Crystal  Space group  System  Theory  Remark  Result  experiment
Sc-Zn-Al compound Sc₅Zn₄Al  P4/mmm  -  r2SCAN+SOC  -  mean density of states in a window of roughly ±0.2 eV centred on E_F 0.702 states/eV per atom  -
Nb-V-W compound Nb₃V₂W₃  Immm  -  PBEsol  without LO-TO splitting  highest Γ-point phonon frequency 269 cm^-1  -
Nb-Co compound NbCo₂  P6₃/mmc  +1.6% biaxial strain in the (0001) plane  PBEsol  -  net magnetic moment μ 0.3 Bohr magnetons per atom  -
zinc blende MgSe  -  -1.5% biaxial strain in the (001) plane  mBJ  -  computed bandgap energy 4.0 eV  unstrained MgSe (zincblende, F-43m): band gap 4.0 eV
hexagonal GaTe  P6₃/mmc  at 4 GPa  LDA  -  mean atomic volume 27 A^3/atom  GaTe (C2/m) at ambient pressure: volume 29.94 Å³/atom (diffraction)
AlGa₆N₃Sb₄  Imm2  -  PET-OMAD-S (machine-learned potential)  without LO-TO splitting  highest Γ-point phonon frequency 458 cm^-1  -
niobium gallium carbide (Nb₅Ga₃C)  P6₃/mcm  -  PBEsol  -  mean density of states in a window of roughly ±0.4 eV centred on E_F 0.442 states/eV per atom  -
tin selenide (SnSe)  P-6m2  -  MS1  -  mean atomic volume 27 A^3/atom  SnSe (Fm-3m): volume 27.27 Å³/atom (diffraction)